First-principles data

A neutral aluminum-site vacancy in Al₂OTi₆ in Fm3̄m (36-atom cell, from the pure elements) was studied in PBEsol, where its formation energy equals 4.1 eV.
Ag substituting for Pb (site 2 of 4) in Pb4Cd2SnTe7 in Cm (1 in 12) was studied in PBEsol, where its substitution energy equals 1.1 eV.
Within HSE06, the (100) surface of RhSiTi in Pnma (6.2 Å film) is found to have a density of states within about 0.2 eV of the Fermi level of 0.385 states/eV per atom.
A neutral Ba vacancy in BaAg3Te3 in R-3 (28-atom cell) was studied in vdW-DF2, where its density of states within about 0.4 eV of the Fermi level equals 0.756 states/eV per atom.
NbIr in P21/m was studied in SevenNet-l3i5 (machine-learned potential) (remark: doubtful: it relaxed to a cell whose proportions differ from the given one's by over 8%), where its formation energy equals -0.5 eV per atom.
Within TM, a manganese-for-iron substitution in Fe₄HfMg in F4̄3m (1 in 16) is found to have a density of states within about 0.4 eV of the Fermi level of 0.847 states/eV per atom, a spin polarisation near the Fermi level of -1.44 %, a net spin moment of the cell of 22.93 μB and a largest spin moment on one atom of 1.751 μB.
Au substituting for Sb in rhombohedral Sb in R-3m (1 in 32) was studied in AM05, where its density of states within about 0.4 eV of the Fermi level equals 0.309 states/eV per atom.
InPd₄Y₅ in P4/mmm was studied in PBEsol, where its density of states within about 0.2 eV of the Fermi level equals 0.623 states/eV per atom, its shear modulus (Hill average) equals 34.29 GPa, its Young's modulus (Hill average) equals 91.31 GPa, its elastic constant C11 equals 142.3 GPa, its elastic constant C12 equals 62.34 GPa and its elastic constant C13 equals 72.18 GPa.
Within v2-sregTM, La3GaO in P4/mmm is found to have a density of states within about 0.4 eV of the Fermi level of 0.895 states/eV per atom.
Within r2SCAN, Sb substituting for S (site 6 of 6) in Cd4Hg3S6Se in P1 (1 in 12) (remark: doubtful) is found to have a net spin moment of the cell of 0.330 μB and a largest spin moment on one atom of 0.077 μB.
Co₇Cr in P6̄m2 was studied in PBEsol (remark: doubtful), where its lattice constant a equals 4.927 Å and its lattice constant c equals 3.926 Å.
A neutral cesium-site vacancy in Cs₂IrO₆Pd in P3̄m1 (30-atom cell) was studied in mTASK (remark: not the ground state), where its net spin moment of the cell equals 8.005 μB and its largest spin moment on one atom equals 1.444 μB.
A neutral lanthanum-site vacancy in Al₃FeLa₃Si₂ in P31m (27-atom cell) was studied in BEEF-vdW, where its density of states within about 0.4 eV of the Fermi level equals 0.658 states/eV per atom, its spin polarisation near the Fermi level equals -25.25 %, its net spin moment of the cell equals 3.716 μB and its largest spin moment on one atom equals 1.973 μB.
Within r2SCAN, Ag substituting for Ga in Ga2Te5 in I4/m (1 in 8) is found to have a substitution energy of 2.1 eV.
A cobalt-for-copper substitution in CaCu₂S₄Si in I4̄2m (1 in 8) was studied in HSE06, where its computed gap between filled and empty levels equals 2.058 eV, its net spin moment of the cell equals 2 μB and its largest spin moment on one atom equals 1.853 μB.
Within r2SCAN+SOC, the (112̄0) surface of GeHf₄N₂P in P6̄m2 (8.2 Å film) is found to have a density of states within about 0.2 eV of the Fermi level of 0.458 states/eV per atom.
A phosphorus-for-nitrogen substitution (next to 3 Hf and 3 Nb) in HfN₂Nb in P6̄m2 (1 in 24) was studied in HSE06, where its substitution energy equals 3.5 eV.
Within MS2, beta-W is found to have a density of states within about 0.4 eV of the Fermi level of 0.394 states/eV per atom.
A neutral sulfur-site vacancy in Pb₂STe in P1̄ (32-atom cell, from the pure elements) was studied in PBEsol (remark: doubtful), where its formation energy equals 2.0 eV.
Within r2SCAN+D3(BJ)-ATM, Sn substituting for Ga (site 4 of 7) in Ga7AlP2Sb6 in Cm (1 in 21) (remark: doubtful: it includes the strain energy of another functional's geometry) is found to have a substitution energy of 0.8 eV.
Neutral antisite scandium on the iron sublattice in BiFe₂O₆Sc in Amm2 (30-atom cell) was studied in r2SCAN (remark: not the ground state), where its computed widest gap near the Fermi level equals 1.502 eV and its computed gap between filled and empty levels equals 1.502 eV.
Pb substituting for Ga in ScZn2Ga in P4/mmm (1 in 8) was studied in PBEsol, where its density of states within about 0.4 eV of the Fermi level equals 0.517 states/eV per atom.
Within PBEsol, a neutral lanthanum-site vacancy in In₂LaMg₆ in P4/mmm (36-atom cell) is found to have a density of states within about 0.4 eV of the Fermi level of 0.448 states/eV per atom.
The (010) surface of Bi₃SbSe₆ in P2₁/m (4.1 Å film) was studied in HSE12s, where its ionization potential equals 5.8 eV.
Within PBEsol, a silicon-for-phosphorus substitution in BaNbO₈P₂ in P3̄m1 (25% Si) is found to have a density of states within about 0.4 eV of the Fermi level of 0.284 states/eV per atom.
Within optB86b-vdW, AuCuPd₇ in Cm is found to have a density of states within about 0.4 eV of the Fermi level of 1.396 states/eV per atom.
Within r2SCAN, Ni₄Ti in I4/m is found to have a formation energy of -0.3 eV per atom.
Within optB86b-vdW, Mg substituting for In (site 7 of 7) in In7AlSb8 in P1 (1 in 14) (remark: doubtful: it includes the strain energy of another functional's geometry) is found to have a substitution energy of -0.2 eV.
Hg substituting for Zn (site 2 of 2) in La4Zn3Si5 in P-6m2 (1 in 9) was studied in r2SCAN, where its density of states within about 0.4 eV of the Fermi level equals 0.433 states/eV per atom.
MgYAl in P-62m was studied in PET-OMAD-S (machine-learned potential), where its formation energy equals -0.3 eV per atom.
As measured, NV (Fm-3m) has a volume of 8.79 Å³/atom (diffraction). rock-salt NV was studied in PBEsol, where its volume equals 8 Å³ per atom.
CrHg5O6 in C2/c was studied in MVS, where its computed widest gap near the Fermi level equals 1.333 eV and its computed gap between filled and empty levels equals 1.333 eV.